Simulation summary

Compound & Space group & System & Theory & Remark & Calculated band gap [eV] & observed \\
\hline
CsLiH2O2 & Pm & - & HSE06@PBE & - & 4.7 & - \\
monoclinic Hf2 N2 O1 & C2/m & (100) face, 11.1 Å thick layer & PBE0+D3(BJ) & - & 3.7 & - \\
hexagonal H2 La1 Ni1 Sn1 & P63/mmc & (11-20) face, 8.9 Å thick layer & r²SCAN & - & 0.0 & - \\
tetragonal Ca1 Hf1 O6 Sn1 Sr1 & I-4 & - & r²SCAN & - & 5.0 & - \\
Cs2SiCl5F & I4mm & - & HSE06@PBE & - & 5.2 & - \\
cubic As1 B4 Sb3 & P-43m & - & HSE06 & - & 1.4 & - \\
3C-AlN & - & - & PBE & - & 3.3 & band gap 5.34 eV (zincblende) \\
cubic As1 P3 Sc4 & Pm-3m & - & r²SCAN & - & 0.0 & - \\
rhombohedral Al1 Ga1 P1 Sb1 & R3m & - & LDA & - & 0.0 & - \\
BN & P-6m2 & sheet, 1 layer & PW91 & - & 4.6 & BN (P-6m2): optical gap 5.83 eV (film, 1 layer, UV-vis absorption) \\
monoclinic Cl2 Nb1 S2 & C2/m & isolated sheet, 2 ML & HSE06@PBE & - & 2.4 & bulk Cl2 Nb1 S2 (C2/m): band gap 1.89 eV (single crystal, 298 K, indirect, optical absorption) \\
GeSSe & P3m1 & - & PBE+D3 & doubtful: so small a gap may close between the k-points & 0.0 & - \\
WSi3C4 & P3m1 & (11-20) surface, 4.7 Å film & PBE & - & 0.0 & - \\
monoclinic Ag1 P1 S3 & C2/m & - & HSE06@PBE & - & 2.4 & - \\
B4 MgSe & - & (11-20) face, 4.2 Å thick layer & HSE06@PBE & - & 4.0 & bulk MgSe (zincblende, F-43m): band gap 4.0 eV \\
monoclinic In1 N4 Sc2 Y1 & C2/m & - & PBEsol & - & 0.9 & - \\
rhombohedral Ga1 In1 S1 Se1 & R3m & isolated sheet, 1 monolayer & PBE0@PBE & - & 2.9 & - \\
rhombohedral Ga1 In1 Mg1 O4 & R3m & - & PBEsol & - & 2.1 & - \\
tetragonal Hf1 O8 Ti2 Zr1 & I-4 & - & PBE & - & 3.2 & - \\
trigonal As2 Ga3 P1 & P3m1 & (11-20) face, 3.9 Å thick layer & PBE0@PBE & - & 3.1 & - \\
trigonal Al1 Ga2 N3 & P3m1 & (11-20) face, 7.9 Å thick layer & PBE0@PBE & - & 3.7 & Al1 Ga2 N3 (alloy, P63mc): band gap 4.09 eV (film, photoluminescence peak) \\
trigonal C4 Cs1 Cu1 Ir1 Rb3 & P3m1 & (11-20) face, 10.9 Å thick layer & HSE06 & - & 1.0 & - \\
rhombohedral As1 Cd2 Cl1 & R3m & (11-20) face, 6.6 Å thick layer & PBE+D3(BJ) & - & 1.3 & - \\
trigonal Al1 Ga1 N2 & P3m1 & - & PBEsol & - & 2.7 & - \\
orthorhombic C1 Ta1 Ti1 & Imma & (110) face, 8.7 Å thick layer & PBEsol & - & 0.0 & - \\
rhombohedral Al3 As1 In2 Sb4 & R3m & (11-20) face, 4.4 Å thick layer & PBE+D3(BJ) & - & 1.4 & - \\
orthorhombic C1 Ga4 O4 & Cmc21 & - & PBEsol & - & 2.7 & - \\
L11 CoPt & R-3m & (11-20) surface, 8.1 Å film & PBE & - & 0.0 & bulk CoPt (phase not stated): band gap 0 eV (metallic, no gap) \\
orthorhombic Al1 In1 N2 & Pna21 & (010) face, 13.3 Å thick layer & r²SCAN & - & 1.7 & Al0.5In0.5N (alloy, wurtzite, P63mc): optical gap 2.56 eV (film, sputtered on sapphire, degenerate n-type 10^20-10^21 cm-3, Burstein-Moss shifted) \\
C & Fd-3m & (111) surface, 12.3 Å film, hydrogen-capped & PBE & doubtful & 3.6 & bulk C (diamond, Fd-3m): band gap 5.5 eV (300 K) \\
rhombohedral Cl3 V1 & R-3 & isolated sheet, 2 ML & PBE+D3(BJ) & - & 0.0 & Cl3 V1 (R-3): band gap 2.08 eV (film, 1 layer, 4.3 K, scanning tunnelling spectroscopy) \\
antifluorite Mg2Sn & - & (110) face, 9.5 Å thick layer & PBE+D3(BJ) & doubtful: the gap is so narrow that the bands may be crossed or inverted & 0.1 & bulk Mg2Sn (antifluorite, Fm-3m): band gap 0.33 eV (0 K) \\